Simulation summary

Crystal & Space group & Case & measured & Method & Remark & Result \\
\hline
Y$_{5}$Co$_{4}$Cu & P4/mmm, no. 123 & - & - & WC & - & net magnetic moment 0.18 μB per atom \\
NbCo$_{2}$Zn & Fm$\bar{3}$m, no. 225 & (001)-plane biaxial strain: +1.2% & - & PBEsol & - & density of states within about 0.2 eV of the Fermi level 0.690 states/eV per atom; mean Fermi velocity 2.183 10⁵ m/s; spin polarisation near the Fermi level 45.25 %; largest spin moment on one atom 0.511 μB; energy relative to the unstrained cell 1.872 meV/atom; mean in-plane stress, positive in tension 1.692 GPa \\
Na$_{2}$Li$_{2}$Cl$_{3}$Br & P4/mmm, no. 123 & - & - & LDA & - & hole mass (harmonic mean over directions) 1.155 m_e \\
RbNa$_{2}$SbSeS$_{3}$ & Cm, no. 8 & in the unit cell of CsNa$_{2}$SbSeS$_{3}$ & - & PBEsol & - & computed band gap 1.97 eV \\
BeOsSn & I4mm, no. 107 & - & - & PBEsol & - & formation energy 0.01 eV per atom \\
Sc2O2Se & P-3m1 & - & - & PBEsol & - & volume 14.0 Å³ per atom \\
MgPd$_{2}$In & Fm$\bar{3}$m, no. 225 & - & - & r2SCAN & without LO-TO splitting & highest zone-center phonon frequency 246 cm⁻¹ \\
Ti$_{2}$Rh$_{2}$AsP & P$\bar{4}$m2, no. 115 & - & - & r2SCAN+D3(BJ) & without LO-TO splitting & highest zone-center phonon frequency 334 cm⁻¹ \\
KNaCa2Cl2Br4 & Amm2 & - & - & HSE06 & - & longitudinal speed of sound in a polycrystal 3.048 km/s; transverse speed of sound in a polycrystal 1.571 km/s; elastic Debye temperature 168.4 K \\
LuPb & Cmcm & on the lattice of ScPb & - & r2SCAN & - & lowest optical phonon at the zone centre (negative if imaginary) 39.52 cm⁻¹ \\
Zn$_{6}$SSe$_{5}$ & P3m1, no. 156 & - & - & Stillinger-Weber (force field) & - & elastic constant C44 28.60 GPa; Poisson's ratio (Hill average) 0.314; longitudinal speed of sound in a polycrystal 4.610 km/s; transverse speed of sound in a polycrystal 2.402 km/s; elastic Debye temperature 284.2 K \\
KLiSO$_{4}$ & F$\bar{4}$3m, no. 216 & - & KLiSO4 (P63): volume 14.12 Å³/atom (diffraction) & SevenNet-0 (machine-learned potential) & - & volume 16.6 Å³ per atom \\